compound  space group  method  remark  ω$_{max}$(Γ) [cm-1]  experimental value
tetragonal FeCo$_{2}$Ni$_{3}$  P4mm, No. 99  MACE-MPA-0 (machine-learned potential)  without LO-TO splitting  252  -
C  R-3m  optB86b-vdW  without LO-TO splitting  1563  C (diamond, Fd-3m): highest zone-centre phonon = 1332 cm⁻¹ (single crystal, Raman)
orthorhombic BiSbTe$_{3}$  Immm, No. 71  MACE-MPA-0 (machine-learned potential)  doubtful: it relaxed to a cell whose proportions differ from the given one's by over 8%; without LO-TO splitting  117  BiSbTe3 (alloy, R-3m): highest zone-centre phonon = 155.5 cm⁻¹ (Raman)
tetragonal Ga$_{4}$AlPAs$_{4}$  I-4m2, No. 119  MACE-MPA-0 (machine-learned potential)  without LO-TO splitting  344  -
monoclinic HfSn$_{2}$S$_{4}$Se$_{2}$  Cm, No. 8  PET-OMAD-S+D3(BJ) (machine-learned potential)  without LO-TO splitting  322  -
monoclinic TiIrO$_{4}$  P2$_{1}$/c, No. 14  DFT-PBE  without LO-TO splitting  626  -
trigonal Pd$_{5}$Ni  P-3m1, No. 164  PET-OMat-S (machine-learned potential)  without LO-TO splitting  244  -
orthorhombic W$_{2}$MoSi$_{6}$  Fmmm, No. 69  DFT-PBE  without LO-TO splitting  432  -